ScOs3B4 (Cmcm) by a learned potential, at 300 K with vibrations, on a structure that the potential relaxed and DFT didn't → volume at 300 K from a machine-learned potential including vibrational effects 10.67 A^3/atom [expt.: volume 10.68 Å³/atom (diffraction)]
pseudobrookite CoTi2O5 by a learned potential, at 300 K with vibrations, on a structure that the potential relaxed and DFT didn't → volume at 300 K from a machine-learned potential including vibrational effects 11.41 A^3/atom
ZnTi4N3 (Cmcm) by a learned potential, at 300 K with vibrations, on a structure that the potential relaxed and DFT didn't → volume at 300 K from a machine-learned potential including vibrational effects 11.13 A^3/atom
Na4NiO4 (P-1) by a learned potential, at 300 K with vibrations, on a structure that the potential relaxed and DFT didn't → volume at 300 K from a machine-learned potential including vibrational effects 13.34 A^3/atom
Y3HfN4 (C2/m) by a learned potential, at 300 K with vibrations, on a structure that the potential relaxed and DFT didn't → volume at 300 K from a machine-learned potential including vibrational effects 13.65 A^3/atom